Lattice constant a, by material and method

chalcopyrite CuInTe2: experiment: 6.17 Å (chalcopyrite, 300 K) | calculated: PBE0 6.242 Å; LAK 6.367 Å; LDA 6.099 Å; HSE06 6.248 Å; r2SCAN 6.233 Å; PBE 6.294 Å; PBEsol 6.182 Å; r2SCAN+rVV10 6.199 Å
SmCo4B (P6/mmm): experiment: 5.084 Å (CeCo4B type, 298 K); 5.077 Å (CeCo4B type, 298 K) | calculated: PBE 5.065 Å
14H-SiC: experiment: 3.08 Å (diffraction) | calculated: HSE06 3.074 Å; PBE 3.095 Å; PBEsol 3.081 Å; r2SCAN 3.078 Å
AuSb2 (Pa-3): experiment: 6.658 Å | calculated: PBE 6.781 Å; PBEsol 6.671 Å; LDA 6.625 Å; r2SCAN 6.731 Å
Sr3Cr2O8 (R-3m): experiment: 5.572 Å (trigonal R-3m, 300 K, powder XRD); 5.562 Å (diffraction) | calculated: LDA 5.422 Å; PBEsol 5.513 Å; PBE 5.628 Å; PBE+D3 5.565 Å; r2SCAN+D4 5.547 Å; r2SCAN 5.558 Å; r2SCAN+rVV10 5.521 Å; r2SCAN+D3 5.53 Å
CaCrF6 (R-3): experiment: 5.336 Å | calculated: r2SCAN 5.279 Å
PtBiSe (P213): experiment: 6.42 Å | calculated: PBEsol 6.447 Å; r2SCAN 6.505 Å
CaRh6As4 (P-6m2): experiment: 7.201 Å (diffraction) | calculated: r2SCAN 7.226 Å